First-principles data

## Bi2Cl2GeSi (space group Pmm2, No. 25)
PBE+D3(BJ) results
calculated VBM–CBM gap: 0.00 eV

## MoS6W (space group P4/mmm, No. 123), at 4 GPa
LAK results
calculated VBM–CBM gap: 0.00 eV

## Se6Sn2V, atomically thin sheet
r2SCAN results
calculated VBM–CBM gap: 0.00 eV

## Ba2O6TiZr (space group P4mm, No. 99), started as Cm
HSEsol results
calculated VBM–CBM gap: 3.80 eV
experimental value: Ba2O6TiZr (alloy, Pm-3m): band gap 3.3 eV (diffuse reflectance)